InAlPSb [P-4m2, tetragonal]; DFT (PBEsol); elastic constant C44: 36.76 GPa
InN (indium nitride); GFN1-xTB (tight binding); elastic constant C44: 22.88 GPa; Poisson's ratio (Hill average): 0.335; Vickers hardness (empirical estimate): 4.313 GPa; longitudinal speed of sound in a polycrystal: 4.325 km/s; transverse speed of sound in a polycrystal: 2.156 km/s; elastic Debye temperature: 277.9 K [measured: Vickers hardness 11.2 GPa, Debye temperature 660 K (calorimetric, fit over narrow temperature range, heat capacity Debye fit); InN (P63mc): C44 55 GPa (film, grazing-incidence inelastic x-ray scattering)]
Al2NP [P3m1, trigonal]; DFT (PBE); elastic constant C44: 51.91 GPa
TaSi5C6 [P3m1, trigonal]; MACE-MPA-0 (machine-learned potential); elastic constant C44: 95.65 GPa; Poisson's ratio (Hill average): 0.257; longitudinal speed of sound in a polycrystal: 8.737 km/s; transverse speed of sound in a polycrystal: 4.998 km/s; elastic Debye temperature: 739.1 K